{"formula": "AgGaSSe (0 1 0) surface", "sg": "No. 9", "case": "12.3 Å slab", "xc": "PBEsol", "electron affinity [eV]": 4.42}
{"formula": "MgSn2O3 (0 1 0) surface", "sg": "No. 11", "case": "6.0 Å slab", "xc": "PBE", "electron affinity [eV]": 3.09}
{"formula": "ordered GaTe0.5Se0.5", "case": "two-dimensional crystal", "xc": "PBEsol", "remark": "doubtful", "electron affinity [eV]": 4.44}
{"formula": "Cd5SSe2Te2 (11-20) surface", "sg": "No. 160", "case": "4.5 Å slab", "xc": "PBE", "electron affinity [eV]": 3.72}
{"formula": "Sb2Se2Te", "sg": "No. 160", "case": "two-dimensional crystal, 2-layer-thick film", "xc": "r2SCAN+D4", "remark": "doubtful", "electron affinity [eV]": 4.14}
{"formula": "Ga2InPAs2", "sg": "I-4m2", "case": "(100) surface, 6.1 Å film", "xc": "PBE+D3(BJ)", "electron affinity [eV]": 4.73}
{"formula": "In2GaSb3 (0 1 0) surface", "sg": "No. 44", "case": "20.3 Å slab", "xc": "LDA", "electron affinity [eV]": 4.56}
{"formula": "HfPtGe2 (1 0 0) surface", "sg": "No. 31", "case": "3.8 Å slab", "xc": "AM05", "electron affinity [eV]": 3.90}
{"formula": "bismuth tellurochloride (BiTeCl)", "sg": "No. 186", "case": "two-dimensional crystal, 2-layer-thick film", "xc": "LDA", "remark": "doubtful", "electron affinity [eV]": 6.11}
{"formula": "ordered Ga0.4Al0.6Sb (1 0 0) surface", "sg": "No. 5", "case": "19.4 Å slab", "xc": "PBEsol", "electron affinity [eV]": 4.09}
{"formula": "BiSb3Se3Te3", "sg": "Cm", "case": "sheet, 2 layers", "xc": "PBEsol+D3(BJ)", "remark": "doubtful", "electron affinity [eV]": 4.98}
{"formula": "w-boron nitride (11-20) surface", "case": "11.5 Å slab", "xc": "LDA", "electron affinity [eV]": 3.14, "measured": "BN (cubic, F-43m): electron affinity = -0.3 eV"}
{"formula": "GaAl2As2Sb (0 1 0) surface", "sg": "No. 8", "case": "6.3 Å slab", "xc": "PBE", "electron affinity [eV]": 4.84}
{"formula": "InAl2As3 (11-20) surface", "sg": "No. 156", "case": "8.2 Å slab", "xc": "HSE06@PBE", "electron affinity [eV]": 3.75}
{"formula": "AlInO3 (10-10) surface", "sg": "No. 194", "case": "8.5 Å slab", "xc": "HSE06@PBE", "electron affinity [eV]": 3.93}
{"formula": "β-gallium oxide (1 0 0) surface", "case": "11.9 Å slab", "xc": "PBEsol", "electron affinity [eV]": 4.87, "measured": "electron affinity = 4 eV (single crystal, (100) face, photoemission spectroscopy)"}
{"formula": "ordered Zr0.5Ti0.5O2 (1 0 0) surface", "sg": "No. 12", "case": "5.1 Å slab", "xc": "PBEsol", "electron affinity [eV]": 3.62}
{"formula": "InBP2 (11-20) surface", "sg": "No. 160", "case": "3.6 Å slab", "xc": "PBEsol", "electron affinity [eV]": 4.24}
{"formula": "ordered Sc0.5In0.5N (1 1 0) surface", "sg": "No. 123", "case": "6.9 Å slab", "xc": "r2SCAN+D3(BJ)-ATM", "electron affinity [eV]": 3.66}
{"formula": "GeSiO4", "sg": "P-421m", "case": "(100) surface, 6.5 Å film", "xc": "HSE06@PBE", "electron affinity [eV]": 5.07}
{"formula": "magnesium metagermanate (MgGeO3)", "sg": "No. 12", "case": "(1 0 0) surface, 12.4 Å slab", "xc": "PBEsol", "electron affinity [eV]": 4.99}
{"formula": "indium antimonide-I (1 1 0) surface", "case": "18.2 Å slab", "xc": "HSEsol", "electron affinity [eV]": 3.85, "measured": "electron affinity = 4.59 eV (single crystal, (110) face, photoelectric threshold minus gap)"}
{"formula": "GaTe", "case": "sheet", "xc": "PBE", "electron affinity [eV]": 3.44}
{"formula": "orthorhombic germanium monosulfide", "sg": "No. 62", "case": "two-dimensional crystal, 2-layer-thick film", "xc": "rSCAN", "electron affinity [eV]": 3.49, "measured": "GeS (Pnma): electron affinity = 4.11 eV (photoemission ionisation energy minus band gap)"}
{"formula": "Cd3HgZnTe5 (11-20) surface", "sg": "No. 160", "case": "9.2 Å slab", "xc": "PBE", "electron affinity [eV]": 4.03}
{"formula": "InGa3N4", "sg": "Cm", "case": "(010) surface, 8.2 Å film", "xc": "optB86b-vdW", "electron affinity [eV]": 4.66}
{"formula": "TaSiC2 (11-20) surface", "sg": "No. 160", "case": "6.4 Å slab", "xc": "r2SCAN", "electron affinity [eV]": 4.04}
{"formula": "BPC2", "sg": "P2221", "case": "(110) surface, 11.4 Å film", "xc": "HSE06@PBE", "electron affinity [eV]": 4.41}
{"formula": "ordered SnSe0.75S1.25", "sg": "No. 8", "case": "two-dimensional crystal, layer number N = 1", "xc": "PBE+D3", "remark": "doubtful", "electron affinity [eV]": 5.29}
{"formula": "HfZrS4", "sg": "C2/m", "case": "sheet, 1 layer", "xc": "LDA", "electron affinity [eV]": 5.54}
{"formula": "Ga2PSb", "sg": "P3m1", "case": "(11-20) surface, 8.3 Å film", "xc": "PBE", "electron affinity [eV]": 3.87}
{"formula": "ilmenite-type magnesium metastannate (11-20) surface", "case": "7.9 Å slab", "xc": "HSE06", "electron affinity [eV]": 5.03}